First-principles data

* Hf$_3$FeRh$_2$ (space group P4/mmm, no. 123): DFT-r2SCAN density of states N(E) averaged over approximately E$_F$ ± 0.2 eV 0.648 states/eV per atom, spin polarisation of the electronic states near the Fermi level 21.86 %, largest local magnetic moment (spin contribution) 1.615 μ_B
* Ca$_2$Ga$_2$O$_5$ (space group Ima2, no. 46), -1% (001) biaxial strain: PET-OMat-S (machine-learned potential) cell volume per atom 12.4 Å3/atom
* XeC$_2$O$_4$F$_2$ (space group C2/m, no. 12): DFT (LDA) (remark: doubtful) m$_h$* (harmonic average over directions) 2.862 m_0
* Zr$_2$SnTiTe$_8$ (space group C2/m, no. 12), (001) plane strained biaxially by +3%, remaining dimensions unchanged: r2SCAN+D3(BJ) density of states N(E) averaged over approximately E$_F$ ± 0.4 eV 0.395 states/eV per atom, average in-plane stress (tensile positive) 2.272 GPa
* hafnium oxide (space group Pbcn, no. 60): DD-RSH-CAM theoretical E$_{gap}$ 7.52 eV [measured: HfO2 (phase not stated): band gap 6.0 eV (gate dielectric)]
* CH$_3$Cl (space group P2$_1$/c, no. 14), pressurized to 2 GPa: rVV10 cell volume per atom 10.3 Å3/atom
* titanium (space group Pm$\bar{3}$n, no. 223): DFT-r2SCAN bulk modulus 100 GPa [measured: Ti (P63/mmc): bulk modulus 105 GPa]
* Ge$_4$Si$_3$C (space group R3m, no. 160), +3% (11$\bar{2}$0) biaxial strain: GFN1-xTB (tight binding) cell volume per atom 21.2 Å3/atom
* As$_4$Te$_5$ (space group P2$_1$/m, no. 11): r2SCAN+D3(BJ) cell volume per atom 32.9 Å3/atom
* CaAuGa$_6$ (space group P4/mmm, no. 123), pressurized to 10 GPa: DFT-r2SCAN density of states N(E) averaged over approximately E$_F$ ± 0.2 eV 0.203 states/eV per atom
* Pt$_2$Co$_5$Ni$_3$ (space group P3m1, no. 156), pressurized to 20 GPa: DFT-PBEsol theoretical E$_{gap}$ 0.00 eV
* InSnP (space group I4mm, no. 107): SCAN+rVV10 cell volume per atom 23.1 Å3/atom
* cubic CaVO3 (space group Pm-3m): WC density of states N(E) averaged over approximately E$_F$ ± 0.2 eV 0.312 states/eV per atom
* Hf$_4$ZrN$_4$ (space group I4/m, no. 87), -1.5% (001) biaxial strain: DFT-r2SCAN (remark: doubtful: the average over energy may be far from the value at the Fermi level itself, and can even change the other way) density of states N(E) averaged over approximately E$_F$ ± 0.2 eV 0.422 states/eV per atom
* Li$_2$HfSSe$_2$ (space group C2/m, no. 12): DFT-PBEsol (remark: doubtful) effective mass of electrons 0.72 m_0
* Ga$_3$Al$_5$P$_7$As (space group R3m, no. 160), +0.75% (0001) biaxial strain: TM theoretical direct band gap 1.869 eV
* TiW2TaSi4 (space group Pmm2): PET-OMAD-S (machine-learned potential) bulk modulus 193 GPa
* Cd$_2$Pb (space group Fm$\bar{3}$m, no. 225): DFT-r2SCAN theoretical density 8.248 g cm⁻³, average nearest-neighbor distance 3.046 angstrom, lattice parameter a 7.033 angstrom, ⟨d⟩ from the Cd site to its 4 NNs 3.046 angstrom
* Fe$_3$TlCd$_2$ (space group P4/mmm, no. 123): TASK net magnetization 1.47 μB/atom
* Mn$_5$Fe$_2$Pt$_3$ (space group P4/mmm, no. 123): DFT-HSE06 net magnetization 2.10 μB/atom
* YZrTaO$_6$ (space group P$\bar{3}$1c, no. 163): DFT-r2SCAN bulk modulus 160 GPa
* Cu3P (space group Pm-3m): DFT-HSE06 effective mass of electrons 0.30 m_0
* PbMn2Cl6 (space group P-31m), -1% uniaxial strain along [0001]: DFT-PBEsol cell volume per atom 24.6 Å3/atom
* massicot (lead(II) oxide): CAM-B3LYP theoretical E$_{gap}$ 5.88 eV [measured: band gap 2.8 eV (massicot)]